Simulation summary

HSE06 run on Ti₂Mo₃Si₃(100) slab (Ibam, #72), 9.6 Å thick layer finished: DOS within ~0.2 eV of E_F = 0.502 states/eV per atom
MS-B86bl run on Sr₂AsI (R3̄m, #166) finished: computed largest spacing between adjacent energy levels near the Fermi level = 1.805 eV, computed energy gap between occupied and unoccupied states = 1.805 eV
rev-vdW-DF2 run on TaPtSe5 (Cmcm) finished: DOS within ~0.4 eV of E_F = 0.298 states/eV per atom
r2SCAN run on CsH4MnO2F4 (C2/c), neutral F vacancy (site 2 of 2), 24-atom cell, from the pure elements (remark: doubtful: it includes the strain energy of another functional's geometry) finished: ΔE_f = 3.67 eV
rev-vdW-DF2 run on InHBr(001) slab (C2/m, #12), 13.4 Å thick layer finished: ionization potential (IP) = 5.30 eV
r2SCAN run on Mg₃In₂Ge₃N₈ (P4̄, #81) finished: lattice parameter a = 4.734 Å, c lattice constant = 9.057 Å
HSE06 run on La8Ag2Al (C2/m) finished: computed band-gap energy = 0.00 eV
PBEsol run on Co3RhNi4Cu6 (Pm) finished: net magnetization = 0.55 μB/atom
PBEsol run on MnOF2 (P21/c), (010) surface, 4.9 Å film finished: max. atomic spin moment m_s = 3.482 μB
evGW0@r2SCAN run on Ba₂SrPbSe₄ (P2/m, #10), neutral missing Se atom (next to 3 Ba, 2 Pb and 1 Sr), 32-atom simulation cell (remark: doubtful) finished: computed largest spacing between adjacent energy levels near the Fermi level = 2.092 eV
HSE06 run on ScBiS₃ (P2₁/m, #11), substitutional Sb impurity at the S site (next to 3 Bi), 1 out of 24 finished: substitution energy = 1.70 eV
HSE06 run on Nb₆GaGe (Pm3̄, #200) (remark: doubtful: it includes the strain energy of another functional's geometry) finished: mixing energy relative to Nb₃Ge and Nb₃Ga in the Pm3̄n structure = 5.134 meV atom⁻¹
optPBE-vdW run on Sr₆Cd₄GeP₇ (Cm, #8), distant pair finished: computed energy gap between occupied and unoccupied states = 0.000 eV
r2SCAN+rVV10 run on CaPtGe(100) slab (Imm2, #44), 8.6 Å thick layer finished: DOS within ~0.2 eV of E_F = 0.398 states/eV per atom
HSE06 run on Sn₃Ge₈Si (Pmm2, #25), neutral missing Sn atom (next to 2 Si and 2 Sn), supercell size: 24 atoms, reference: pure elements (remark: doubtful: it includes the strain energy of another functional's geometry) finished: ΔE_f = 1.99 eV
TM run on AgCu₆(112̄0) slab (R3̄, #148), 6.8 Å thick layer finished: DOS within ~0.2 eV of E_F = 0.353 states/eV per atom
HSE06 run on MnBiVO₅ (P1, #1), substitutional Ag impurity at the Mn site, 1 out of 4 finished: computed largest spacing between adjacent energy levels near the Fermi level = 2.532 eV, computed energy gap between occupied and unoccupied states = 2.532 eV, net magnetic moment of the simulation cell (spin only) = 4 μB, max. atomic spin moment m_s = 4.376 μB [measured: undoped MnBiVO5 (P-1): band gap = 1.8 eV (powder, diffuse reflectance)]
HSE06+D3(BJ) run on HfTiSe₃Te (Pm, #6), neutral missing Se atom (site 2 of 3), supercell size: 24 atoms, reference: pure elements (remark: doubtful: it includes the strain energy of another functional's geometry) finished: ΔE_f = 3.59 eV
HSE06 run on Ru₄Ni₃(001) slab (C2/m, #12), 22.8 Å thick layer (remark: doubtful: it includes the strain energy of another functional's geometry) finished: surface formation energy = 2.64 J m-2
PBEsol run on SrMg₂H₆(101̄1) slab (P3̄1m, #162), 10.0 Å thick layer finished: ionization potential (IP) = 5.23 eV
N12 run on TiTaMo3 (Fmm2), (010) surface, 4.5 Å film (remark: doubtful: it includes the strain energy of another functional's geometry) finished: surface formation energy = 2.68 J m-2
AM05 run on Pd₂CdIn₅ (Amm2, #38) (remark: doubtful: it includes the strain energy of another functional's geometry) finished: mixing energy relative to PdIn₃ and PdCd₃ in the Cmcm structure = -6.507 meV atom⁻¹
HISS run on Sc₃NiAl₃Si₂ (P6̄2m, #189) finished: DOS within ~0.2 eV of E_F = 0.308 states/eV per atom
HSE12s run on AgCu₂PS₄ (Pmn2₁, #31), substitutional Ni impurity at the Ag site, 1 out of 4 finished: computed largest spacing between adjacent energy levels near the Fermi level = 2.292 eV, computed energy gap between occupied and unoccupied states = 2.292 eV, net magnetic moment of the simulation cell (spin only) = 1 μB, max. atomic spin moment m_s = 0.961 μB